Computed values

Al2CuO4 spinel by DFT (PBEsol) -> density of states within about 0.4 eV of the Fermi energy 0.488 states/eV per atom, spin polarisation of the electronic states near the Fermi level -68.83 %, largest atomic spin magnetic moment 0.635 μB
MoVS3Se (P3m1), neutral S vacancy (site 3 of 6), 36-atom cell by HISS (remark: doubtful: the run may have ended in a false, metastable or unconverged electronic or spin state) -> net spin magnetization integrated over the cell 4.143 μB, largest atomic spin magnetic moment 1.185 μB
ZrFe4Si2 (P42/mnm), (100) surface, 6.8 Å film by DFT (PBEsol) -> density of states within about 0.2 eV of the Fermi energy 0.833 states/eV per atom, spin polarisation of the electronic states near the Fermi level -1.23 %, largest atomic spin magnetic moment 2.182 μB
Y2C (P-3m1), (11-20) face, slab thickness = 8.9 Å by hybrid DFT (HSE06) -> density of states within about 0.2 eV of the Fermi energy 0.521 states/eV per atom
InGaZnO4 (R3m) by hybrid DFT (HSE06) -> calculated widest band gap in the vicinity of the Fermi level 3.012 eV, calculated occupied-unoccupied gap 3.012 eV [observed: InGaZnO4 (R-3m): band gap = 3.27 eV (powder, optical gap)]
GaInBa2O5 (Ima2) by DFT (r2SCAN) (remark: doubtful: it includes the strain energy of another functional's geometry) -> ΔH_f -2.50 eV per atom
Al3Pd2PtZr3 (P-62m), (10-10) face, slab thickness = 17.9 Å by DFT (LDA) (remark: doubtful: it includes the strain energy of another functional's geometry) -> E_surf 2.14 J m-2
AuHf4GeN2 (P-6m2), neutral germanium vacancy (V_Ge), 32 atoms per supercell by OFR2 -> density of states within about 0.4 eV of the Fermi energy 0.427 states/eV per atom
Hg2CdSTe2 (Imm2), (100) face, slab thickness = 11.2 Å by hybrid DFT (HSE06) -> calculated minimum direct band gap 1.146 eV
ScYGe2 (Pmc21), neutral scandium-on-yttrium antisite (Sc_Y), 32-atom cell, chemical potentials of the pure elements by TM (remark: doubtful: it includes the strain energy of another functional's geometry) -> defect formation energy 0.25 eV
Zr5HfN6 (P-6m2), zirconium-site lead (Pb_Zr) (site 1 of 3), 1 in every 20 substituted by PET-OMAD-S (machine-learned potential) -> substitutional energy 6.93 eV
Sn4CuNi2 (R-3m) by hybrid DFT (HSE06) (remark: doubtful: it includes the strain energy of another functional's geometry) -> ΔH_f -0.18 eV per atom
Ti2BN (Cmcm), neutral nitrogen vacancy (V_N), 32 atoms per supercell by DFT (r2SCAN) -> mean outward relaxation of the nearest neighbours around the defect 0.058 Å, maximum host-atom displacement 0.144 Å
AgRaSF (P4/nmm), (100) face, slab thickness = 4.3 Å by DFT (r2SCAN) -> E_surf 0.61 J m-2
Sn5Pt2 (R-3m), (10-11) face, slab thickness = 11.7 Å by optB86b-vdW (remark: doubtful: it includes the strain energy of another functional's geometry) -> E_surf 0.68 J m-2
Al3N2As (P3m1) by DFT (r2SCAN) -> lattice parameter a 3.371 Å, length of lattice vector c 16.83 Å